{"formula": "ordered W0.25Mo0.75Se2", "sg": "Imm2, No. 44", "xc": "PBE+D3(BJ)", "volume [Å³/atom]": 19.8}
{"formula": "B2 VMn", "xc": "SevenNet-l3i5 (machine-learned potential)", "bulk modulus [GPa]": 234}
{"formula": "Ta3NbN4O4", "sg": "Cm", "case": "+3% biaxial strain in the (001) plane, other dimensions held", "xc": "DFT-PBEsol", "energy relative to the unstrained cell [meV/atom]": 37.47, "mean in-plane stress, positive in tension [GPa]": 14.13}
{"formula": "δ-MoN", "sg": "P63mc, No. 186", "xc": "DFT-r2SCAN", "density of states within about 0.4 eV of the Fermi level [states/eV per atom]": 0.378}
{"formula": "TiNbCuAl5", "sg": "P4/mmm, No. 123", "xc": "WC", "density of states within about 0.2 eV of the Fermi level [states/eV per atom]": 0.733}
{"formula": "ordered Ga0.25Al0.75N", "sg": "Pm, No. 6", "case": "strained +1.2% in shear between [100] and [010]", "xc": "HSE06+D3(BJ)-ATM", "calculated smallest direct gap [eV]": 4.893, "measured": "Ga0.25Al0.75N (alloy, P63mc): band gap 5.2 eV (film, doped, 295 K, photoluminescence)"}
{"formula": "BaSrSnTiO6", "sg": "Pmmm, No. 47", "xc": "DFT-PBEsol", "hole mass (harmonic mean over directions) [m_e]": 1.066}
{"formula": "ordered Mo0.75W0.25S2", "sg": "Pmm2, No. 25", "xc": "DFT-PBE", "calculated smallest direct gap [eV]": 1.411}
{"formula": "TaNb3As2P2", "sg": "Pmm2, No. 25", "case": "[001] axis strained uniaxially by +1.2%", "xc": "optB88-vdW", "density of states within about 0.2 eV of the Fermi level [states/eV per atom]": 0.175}
{"formula": "trigonal Se", "sg": "P3121", "xc": "rev-vdW-DF2", "bulk modulus [GPa]": 24, "measured": "bulk modulus 9.1 GPa (hexagonal, 298 K)"}
{"formula": "Mo6SnS8", "sg": "R-3, No. 148", "case": "[0001] axis strained uniaxially by +1.6%", "xc": "revTPSS", "remark": "doubtful", "density of states within about 0.4 eV of the Fermi level [states/eV per atom]": 0.459}
{"formula": "Ir2Si", "sg": "P63/mmc", "xc": "DFT-PBEsol", "formation energy [eV/atom]": -0.35}
{"formula": "Ge3Si2C", "sg": "Imm2, No. 44", "case": "at 15 GPa", "xc": "DFT-PBEsol", "volume [Å³/atom]": 15.7}
{"formula": "IrCoGeSi", "sg": "P21, No. 4", "case": "[001] axis strained uniaxially by -1%", "xc": "PET-OMat-S (machine-learned potential)", "volume [Å³/atom]": 13.3}
{"formula": "NaLiGa2Se4", "sg": "C2221, No. 20", "xc": "DFT-PBEsol", "density [g/cm³]": 3.955, "mean distance to the nearest neighbour [Å]": 2.462, "lattice constant a [Å]": 9.190, "lattice constant b [Å]": 9.650, "lattice constant c [Å]": 9.189, "mean distance from the Ga site to its 4 nearest neighbours [Å]": 2.410}
{"formula": "MnB2ZrO6", "sg": "R-3, No. 148", "xc": "DFT-PBE", "largest spin moment on one atom [μB]": 4.518}
{"formula": "HgZnSSe", "sg": "R3m", "case": "-1.5% biaxial strain in the (0001) plane", "xc": "PET-OMat-S (machine-learned potential)", "volume [Å³/atom]": 24.7}
{"formula": "Ti3Si3N8", "sg": "P-6", "xc": "DFT-PBEsol", "mean electron effective mass [m_e]": 1.15}
{"formula": "TaNbO5", "sg": "Pm, No. 6", "case": "+2% (010) biaxial strain", "xc": "DFT-PBE", "volume [Å³/atom]": 14.6}
{"formula": "Mg2ZnO3", "sg": "I4/mmm", "case": "-1.6% biaxial strain in the (001) plane", "xc": "DFT-PBEsol", "lattice constant a [Å]": 2.948, "lattice constant c [Å]": 12.84, "density [g/cm³]": 4.819, "mean distance to the nearest neighbour [Å]": 2.085, "shortest distance from Mg to its first shell of neighbours [Å]": 2.085, "longest distance from Mg to its first shell of neighbours [Å]": 2.130}
{"formula": "wurtzite AlSb", "xc": "DFT-PBEsol", "remark": "doubtful", "mean electronic relative permittivity": 11.61, "measured": "AlSb (cubic, F-43m): electronic permittivity 10.2"}
{"formula": "BaPbZr2O6", "sg": "Pmm2, No. 25", "xc": "PBE0@PBE", "calculated band gap [eV]": 5.59}
{"formula": "LiBiBr4", "case": "freestanding sheet", "xc": "DFT-PBEsol", "mean electron effective mass [m_e]": 0.37}
{"formula": "Ga4TeSe2S", "sg": "R3m, No. 160", "case": "(0001) plane strained biaxially by +2.4%, remaining dimensions unchanged", "xc": "PBE+D3(BJ)", "hole mass (harmonic mean over directions) [m_e]": 0.244, "energy relative to the unstrained cell [meV/atom]": 8.841, "mean in-plane stress, positive in tension [GPa]": 2.396}
{"formula": "rhombohedral perovskite KNbO3", "xc": "DFT (LDA)", "energy relative to the Amm2 structure [meV/atom]": -0.05}
{"formula": "wurtzite GaP", "sg": "P63mc", "xc": "GW (G0W0@PBE)", "calculated smallest direct gap [eV]": 1.895, "measured": "GaP (wurtzite, P63mc): band gap 2.13 eV (nanostructure, 4 K)"}
{"formula": "PdTiMoSe6", "case": "freestanding sheet, biaxially strained in plane by -1.2%", "xc": "DFT-PBE", "energy relative to the unstrained cell [meV/atom]": 2.918, "mean in-plane stress, positive in tension [N/m]": -1.086}
{"formula": "PbPtS4", "sg": "P-3m1, No. 164", "xc": "SevenNet-0 (machine-learned potential)", "remark": "doubtful: it includes the strain energy of another functional's geometry", "formation energy [eV/atom]": -0.10}
{"formula": "AgCu3O2", "sg": "Cmce, No. 64", "case": "[100] axis strained uniaxially by +2%", "xc": "DFT-PBEsol", "lattice constant a [Å]": 5.846, "density [g/cm³]": 6.591, "mean distance to the nearest neighbour [Å]": 1.872, "shortest distance from Cu to its first shell of neighbours [Å]": 1.817, "longest distance from Cu to its first shell of neighbours [Å]": 1.818, "mean transverse strain [%]": -0.847}
{"formula": "VTi2ZrN4", "sg": "P2/m", "case": "-2% biaxial strain in the (010) plane", "xc": "DFT-PBE", "density of states within about 0.2 eV of the Fermi level [states/eV per atom]": 0.419, "spin polarisation near the Fermi level [%]": 4.24, "largest spin moment on one atom [μB]": 1.235}
{"formula": "RuFe2Pd", "sg": "P4/mmm, No. 123", "case": "[100] axis strained uniaxially by -2.4%", "xc": "DFT-PBEsol", "remark": "doubtful", "lattice constant c [Å]": 5.750, "density [g/cm³]": 10.28, "mean distance to the nearest neighbour [Å]": 2.547, "shortest distance from Pd to its first shell of neighbours [Å]": 2.588, "longest distance from Pd to its first shell of neighbours [Å]": 3.054, "mean transverse strain [%]": 1.063}
{"formula": "V2Te3", "sg": "R-3", "case": "+2% biaxial strain in the (0001) plane", "xc": "DFT-HSE06", "net magnetic moment [μB/atom]": 0.87}